Simulation summary

| formula | space group | case | method | remark | result | observed |
|---|---|---|---|---|---|---|
| CsGeP | P3m1 | - | DFT (PBEsol) | - | shear modulus (Hill average) 20.83 GPa; Young's modulus (Hill average) 52.29 GPa; elastic constant C11 70.60 GPa; elastic constant C12 18.94 GPa; elastic constant C13 22.09 GPa | - |
| CuAu4 | I4/mmm | - | WC | - | density of states within about 0.2 eV of the Fermi level 0.302 states/eV per atom | - |
| strontium monoaluminate (SrAl2O4) | Pnma | - | r2SCAN+D3(BJ) | - | mean electron mass 0.66 m_e | - |
| PtHfSi | F-43m | P = 10 GPa | HSE06 hybrid DFT | - | calculated smallest direct gap 2.791 eV | - |
| ZrV4Mo | F-43m | - | DFT (PBEsol) | - | bulk modulus 189 GPa | - |
| V4CN3 | Pmm2 | on the lattice of Ta4CN3 | PBEsol+SOC | - | density of states within about 0.2 eV of the Fermi level 0.802 states/eV per atom | - |
| CdSb2 | I4_122 | -0.75% equibiaxial strain in (110) | MACE-MPA-0 (machine-learned potential) | - | volume 33.3 Å³/atom | - |
| Rh3Sc | P6_3/mmc | - | HSE06 hybrid DFT | - | calculated band gap 0.00 eV | - |
| stannous sulfide (SnS) | Cmc2_1 | P = 2 GPa | r2SCAN+rVV10 | - | longest distance from Sn to its first shell of neighbours 2.666 Å; change in volume -5.776 % | - |
| MoTiGeC3 | P3m1 | - | DFT (PBEsol) | without LO-TO splitting | top optical phonon 784 cm-1 | - |
| YLaRbKS4 | P2/m | - | DFT (PBEsol) | - | hole mass (harmonic mean over directions) 0.647 m_e; shear modulus (Hill average) 25.45 GPa; Young's modulus (Hill average) 63.85 GPa; highest zone-centre vibration of the computed cell 266.2 cm⁻¹; Poisson's ratio (Hill average) 0.255; longitudinal speed of sound in a polycrystal 4.617 km/s | - |
| In2GaAl2N5 | Cm | - | DFT (PBEsol) | - | shear modulus (Hill average) 84.47 GPa; Young's modulus (Hill average) 217.3 GPa; highest zone-centre vibration of the computed cell 716.7 cm⁻¹; energy of mixing from Ga3Al2N5 and In3Al2N5 in the Imm2 structure 7.584 meV/atom; Poisson's ratio (Hill average) 0.286; Vickers hardness (empirical estimate) 12.76 GPa | - |
| CdPtF6 | R-3 | - | DFT-LDA | without LO-TO splitting | top optical phonon 619 cm-1 | - |
| arsenious sulfide (As2S3) | Pnma | - | PET-OMat-S+D3(BJ) (machine-learned potential) | - | energy of formation -0.20 eV/atom | As2S3 (α, orpiment, P21/c): formation enthalpy -85.8 kJ/mol (298.15 K) |
| AlInZn3Se5S | R3 | - | PET-OMat-S (machine-learned potential) | - | elastic Debye temperature 248.1 K | - |
| gallium orthoniobate (GaNbO4) | C2/m | +3% equibiaxial strain in (010) | r2SCAN meta-GGA | without LO-TO splitting | top optical phonon 873 cm-1 | - |
| RbNaMg2As2 | P4mm | - | OFR2 | doubtful | hole mass (harmonic mean over directions) 0.646 m_e | - |
| Zr3HfS3Se5 | P3m1 | - | HSE06+D3(BJ) | - | calculated smallest direct gap 1.619 eV; hole mass (harmonic mean over directions) 0.275 m_e; shear modulus (Hill average) 32.06 GPa; Young's modulus (Hill average) 77.49 GPa; elastic constant C11 138.1 GPa; elastic constant C12 26.68 GPa | - |
| aluminium nitride (AlN) | F-43m | [001], [110] shear strain component = +3.6% | BEEF-vdW | - | calculated smallest direct gap 3.984 eV | AlN (F-43m): smallest direct gap 5.93 eV (film, spectroscopic ellipsometry) |
| Ga7N3Sb3As | P1 | - | HSE06 hybrid DFT | - | calculated band gap 0.56 eV | - |
| cubic barium zirconium oxide | - | - | DFT (PBEsol) | - | highest zone-centre vibration of the computed cell 798.9 cm⁻¹ | - |
| InNbO2 | R-3m | - | MACE-MPA-0 (machine-learned potential) | - | volume 14.5 Å³/atom | - |
| Al7AuCa2 | P4mm | - | HSE06 hybrid DFT | - | volume 20.5 Å³/atom | - |
| BiCdBa2As | Cmc2_1 | - | r2SCAN meta-GGA | - | density 6.121 g/cm³; mean distance to the nearest neighbour 3.041 Å; lattice constant a 4.799 Å; lattice constant b 17.75 Å; lattice constant c 8.546 Å; mean distance from Bi to its 2 nearest neighbours 3.148 Å | - |
| Ga3In4Sb3As4 | R3m | - | Hartree-Fock | - | volume 29.7 Å³/atom | - |
| AuGa2InAs4 | Pmm2 | - | r2SCAN meta-GGA | - | density 6.385 g/cm³; mean distance to the nearest neighbour 2.493 Å; lattice constant a 4.053 Å; lattice constant b 4.061 Å; lattice constant c 11.86 Å; mean distance from the Au site to its 4 nearest neighbours 2.513 Å | - |
| ordered Mg0.5Hg0.5O | R-3m | under uniaxial strain of -1.2% in the [0001] direction | HSE06 hybrid DFT | - | calculated smallest direct gap 3.681 eV | - |
| MgCdSe2 | P-4m2 | -0.75% biaxial strain in the (100) plane | r2SCAN meta-GGA | without LO-TO splitting | top optical phonon 315 cm-1 | - |
| AlCoRuHf | F-43m | - | PET-OMat-S (machine-learned potential) | - | lowest optical phonon at the zone centre (negative if imaginary) 190.5 cm⁻¹ | - |
| Co4NbTa3Ge4 | P-43m | - | r2SCAN meta-GGA | - | volume 15.2 Å³/atom | - |
| RhPbCl6 | R-3m | - | DFT (PBEsol) | - | lowest optical phonon at the zone centre (negative if imaginary) -26.68 cm⁻¹ | - |
| PdCuAs | P4/nmm | - | r2SCAN meta-GGA | - | resistivity times mean free path, ρλ (along c) 11.18 10⁻¹⁶ Ω m² | - |